First-principles data

trigonal Y₂ZrN₃ in P3̄m1 by mBEEF → average volume per atom 14 Å³/atom
tetragonal InB₂N₂P in I4̄m2 by GGA-PBEsol → average volume per atom 11 Å³/atom
tetragonal CoCu₅ in P4/mmm, +2.25% uniaxial strain along [001], other dimensions held by PET-OMat-S (machine-learned potential) (remark: without LO-TO splitting) → highest phonon wavenumber at q = 0 (without LO–TO splitting) 238 cm^-1
trigonal LiBaZnF₆ in P312 by vdW-DF-cx (remark: doubtful: a missing or small moment may come from starting with too little spin, or none) → DOS within ~0.2 eV of EF 1.025 states/eV per atom
tetragonal NbMoN in P4/nmm, -1% biaxial strain in the (001) plane by HSE → DOS within ~0.2 eV of EF 0.228 states/eV per atom, elastic strain energy 5.188 meV per atom, direction-averaged in-plane stress σip (positive for tension) -7.364 GPa
monoclinic LaNbSe₄ in P2/c by GGA-PBEsol → E_f -1.2 eV atom⁻¹
LiCaAs in P-6m2 by r²SCAN → electron effective mass m* 0.61 m_e
tetragonal VAsO₅ in P4/nmm by r²SCAN+D3(BJ) → average volume per atom 12 Å³/atom; vs experiment: VAsO5 (P21/c): volume 11.92 Å³/atom (298 K, diffraction)